{"formula": "hexagonal delafossite ScCuO2", "xc": "a fit to the RPA's screening (on r²SCAN's bands)", "inverse range of the screening [Å⁻¹]": 1.37}
{"formula": "Ta-Nb-W compound Ta4Nb5W2", "sg": "P-1, No. 2", "xc": "DFT (r2SCAN)", "bulk modulus [GPa]": 206}
{"formula": "delafossite AlCuO2", "sg": "R-3m, No. 166", "xc": "DFT (r2SCAN)", "density [g/cm³]": 5.14, "energy above competing phases [meV/atom]": -27, "cohesive energy [eV/atom]": 5.58, "experiment": "density = 5.104 g/cm³ (rhombohedral, X-ray)"}
{"formula": "yttrium rhodium silicide Y2RhSi2", "sg": "C2/m, No. 12", "case": "(010) face", "xc": "r²SCAN+rVV10", "surface energy [J/m2]": 1.97}
{"formula": "Au-Ga compound AuGa", "sg": "Pnma, No. 62", "case": "(011) face", "xc": "DFT (r2SCAN)", "adsorption energy of whole CO2 in r2SCAN [eV]": -0.10}
{"formula": "strontium gallium germanide SrGaGe", "sg": "P63/mmc, No. 194", "case": "(0001) face", "xc": "r²SCAN+rVV10", "surface energy [J/m2]": 0.99}
{"formula": "scandium iron silicide ScFeSi", "sg": "Pnma, No. 62", "case": "without spin polarization", "xc": "DFT (r2SCAN)", "energy of formation [eV/atom]": -0.52}
{"formula": "gallium tin telluride Ga2SnTe", "sg": "I-42d, No. 122", "case": "(110) face", "xc": "r²SCAN+rVV10", "semilocal electron affinity [eV]": 4.02, "semilocal ionisation energy [eV]": 4.57}
{"formula": "Nb-Mo-Ru compound Nb3Mo2Ru", "sg": "Cmmm, No. 65", "case": "(132) face", "xc": "DFT (r2SCAN)", "work function [eV]": 4.47}
{"formula": "lenaite (FeAgS2)", "case": "(100) face", "xc": "DFT (r2SCAN)", "surface energy [J/m2]": 0.69}
{"formula": "V72Ge23AsN24", "sg": "Fmm2, No. 42", "xc": "DFT (r2SCAN)", "remark": "the magnetic order is undecided", "net moment [μB/atom]": 0.01}
{"formula": "Ba2TeO5", "sg": "P-1, No. 2", "case": "without spin polarization", "xc": "r²SCANh", "calculated least direct gap [eV]": 4.32, "density [g/cm³]": 6.37}
{"formula": "Hg3SiO2F6 (10-11)", "sg": "P-3m1, No. 164", "case": "atoms: as cut", "xc": "r²SCAN+rVV10", "semilocal ionisation energy [eV]": 7.41, "semilocal electron affinity [eV]": 4.96}
{"formula": "gadolinium scandium oxide GdScO3", "sg": "Pnma, No. 62", "xc": "PBEsol, at the excited state's structure", "depth of Ce³⁺'s 5d level below the conduction band [eV]": 0.47}
{"formula": "TlPO4", "sg": "Cmcm, No. 63", "xc": "r²SCAN+rVV10", "volume [Å³/atom]": 12.9, "experiment": "volume = 12.73 Å³/atom (diffraction)"}
{"formula": "palladium germanide Pd8Ge", "sg": "I4/mmm, No. 139", "case": "(100) face", "xc": "RPBE", "work function [eV]": 4.69}
{"formula": "Ta-Ga compound TaGa", "sg": "Cmcm, No. 63", "xc": "DFT (r2SCAN)", "energy of formation [eV/atom]": -0.26}
{"formula": "yttrium bismuth oxide YBiO4", "sg": "P2/c, No. 13", "xc": "hybrid DFT (HSE06)", "calculated least direct gap [eV]": 2.21, "calculated band gap with spin-orbit coupling [eV]": 2.19}
{"formula": "HgZnTe2", "sg": "I-42d", "xc": "derived from HSE06, and from the study of doping limits (r²SCAN+rVV10, against HSE06's band edges)", "span between the two doping limits [eV]": 1.38}
{"formula": "Au-Hg compound Au7Hg", "sg": "Fm-3m, No. 225", "case": "(331) face", "xc": "r²SCAN+rVV10", "surface energy [J/m2]": 1.19}
{"formula": "dittmarite-type KMnPO4·H2O (130)", "xc": "r²SCAN+U", "surface energy [J/m2]": 0.46}
{"formula": "monoclinic Ga2Se3", "xc": "DFT (r2SCAN)", "volume [Å³/atom]": 25.2, "experiment": "volume = 24.56 Å³/atom (diffraction)"}
{"formula": "Mg3CdGa8Sn4N16", "sg": "I-4m2", "case": "(116) surface", "xc": "DFT (r2SCAN)", "surface energy [J/m2]": 1.97}
{"formula": "beryllium selenide BeSe", "sg": "P63/mmc, No. 194", "xc": "DFT (r2SCAN)", "net moment [μB/atom]": 0.00}